At the r²SCAN+rVV10 level, ZnNiLa2 (space group Amm2) shows a mean atomic volume of 25.0 Å3/atom. At the HSE06 level, Ni2V3 (space group I4/mmm) (ε_[001] = +2%, uniaxial) shows a mean atomic volume of 11.9 Å3/atom. At the GFN1-xTB (tight binding) level, δ′-Ti2N (biaxially strained by -2% in the (100) plane) shows a mean atomic volume of 12.1 Å3/atom. In experiments on unstrained Ti2N (I41/amd), the volume is 12.58 Å³/atom (diffraction). According to LDA, BaSrAuZn (space group R3m) has a mean atomic volume of 33.5 Å3/atom. According to MACE-MPA-0 (machine-learned potential), Ge9Si (space group I-4) has a mean atomic volume of 23.0 Å3/atom. At the r²SCAN+D3(BJ) level, CsKAg2O4 (space group C2) (-3% biaxial strain in the (001) plane) shows a mean atomic volume of 21.1 Å3/atom. At the PBEsol level, Hf3WO8 (space group Immm) shows a mean atomic volume of 12.2 Å3/atom. According to SG4, orthorhombic BaSi2 (space group Pnma) (-0.8% biaxial strain in the (010) plane) has a mean atomic volume of 27.1 Å3/atom. Experimentally, unstrained BaSi2 (Pnma) has a volume of 29.03 Å³/atom (diffraction).